Task: estimate the r2SCAN+rVV10 with independent particles and HSE06's gap, where absorption reaches 1 per μm result for LiAgTe2 (space group Pnma).
Answer: photon energy at which absorption reaches 1 per μm 1.52 eV

Q: What does r2SCAN+rVV10 give for Pb3IBrF4 (space group I4mm)?
A: The lowest optical vibration at Γ is 30 cm⁻¹, the highest vibration at Γ, with the longitudinal shift is 340 cm⁻¹ and the least principal static permittivity is 16.20.

Task: estimate the r2SCAN+rVV10 result for Cs3H(SH)2 (space group P4/mmm).
Answer: density 3.66 g/cm³, energy above competing phases 71 meV/atom and cohesive energy 2.71 eV/atom

Task: estimate the r2SCAN, of the electrons alone, at long wavelengths result for NaBBr4 (space group P21/m).
Answer: birefringence 0.045 and refractive index 1.682

Task: estimate the HSE06 result for KPbHS2 (space group R3m).
Answer: calculated band gap 2.65 eV

Task: estimate the PBEsol result for KAcO2 (space group P63/mmc) (remark: without LO-TO splitting).
Answer: highest zone-center phonon 400 cm⁻¹

Task: estimate the LDA result for K2WCl6 (space group I4/mmm).
Answer: depth of absorption at 30.4 nm by TDDFT 50.0 nm, depth of absorption at 58.4 nm by TDDFT 9.4 nm, reflectance at 30.4 nm by TDDFT 0.39 %, reflectance at 58.4 nm by TDDFT 8.4 % and depth of absorption at 30.4 nm over that at 58.4 nm 5.3

Task: estimate the r2SCAN result for double perovskite Ca2LuSbO6 (remark: without LO-TO splitting).
Answer: highest zone-center phonon 732 cm⁻¹

Q: What does r2SCAN give for CsScP2O7 (space group R3m)?
A: The volume is 15.3 Å³ per atom.

Task: estimate the DD-r2SCANH with spin-orbit coupling result for HgSO4 (space group Pmn21).
Answer: calculated band gap 4.48 eV
In experiments on it, the band gap is 4.13 eV (298 K, UV-Vis-NIR transmittance).

Task: estimate the r2SCAN result for BaPtCl6 (space group R-3).
Answer: density 4.06 g/cm³, energy above competing phases 74 meV/atom and cohesive energy 3.41 eV/atom

Task: estimate the r2SCAN result for NaSr3BiO6 (space group R-3c).
Answer: static dielectric constant 13.3

Q: What does r2SCAN give for BrCl (space group Aem2)?
A: The volume is 30.6 Å³ per atom.

Q: What does G0W0 from r2SCAN give for ZnAl3ZrN5 (space group R3m) (start: r²SCAN)?
A: The least direct gap by G0W0 from r2SCAN is 3.42 eV and the excess of the least direct gap over the band gap by G0W0 from r2SCAN is 0.79 eV.

Q: What does HSE06 with spin-orbit coupling give for KCu3S2 (space group C2/m)?
A: The calculated band gap is 1.46 eV.
Measurements on KCu3S2 (C2/m) find a band gap of 1.46 eV (powder, UV-vis absorption).

Q: What does r2SCAN+rVV10 give for PbGeO3 (space group R-3)?
A: The hole mass in the heaviest direction is 1.11 mₑ, the holes' distance to the next band at their edge is 1.06 eV, the electrons' least distance to the next band, among the states near their edge is 0.92 eV and the holes' least distance to the next band, among the states near their edge is 0.90 eV.

Q: What does r2SCAN+U give for Ca2CoFeO6 (space group R-3)?
A: The magnetic moment is 0.70 μB per atom.

Q: What does r2SCAN+rVV10 give for Zr3PdN (space group I4/mcm)?
A: The density is 7.65 g/cm³, the energy above competing phases is 67 meV/atom, the cohesive energy is 6.54 eV/atom and the states at Fermi level is 0.88 per eV per atom.

Q: What does HSE06 give for LiCu3Te2 (space group R-3m)?
A: The calculated least direct gap is 1.47 eV.

Task: estimate the r2SCAN result for Cs2BiReO6 (space group R3).
Answer: density 6.09 g/cm³, energy above competing phases 114 meV/atom and cohesive energy 4.54 eV/atom

Task: estimate the r2SCAN result for ordered Rb2Ba0.5Sr0.5Ag (space group P3m1).
Answer: density 2.54 g/cm³, energy above competing phases 42 meV/atom, cohesive energy 1.67 eV/atom and states at Fermi level 0.66 per eV per atom

Task: estimate the r2SCAN+rVV10 result for NbO2(ClO2) (space group P21/m) (window: 900 1000).
Answer: strongest infrared line between 900 and 1000 cm⁻¹ 933 cm⁻¹, strength of the strongest infrared line between 900 and 1000 cm⁻¹ 431 km/mol per formula unit, strength per volume of all the infrared lines between 900 and 1000 cm⁻¹ 4.97 km/mol per Å³, share of the strongest infrared line between 900 and 1000 cm⁻¹ in the strength of all 4 % and highest vibration at Γ, without the longitudinal shift 933 cm⁻¹

Q: What does r2SCAN give for ordered ZrTe0.75S0.25 (space group P-6m2)?
A: The magnetic moment is 0.00 μB per atom.

Q: What does HSE06 give for SrHfN2 (space group P63/mmc)?
A: The calculated least direct gap is 2.01 eV.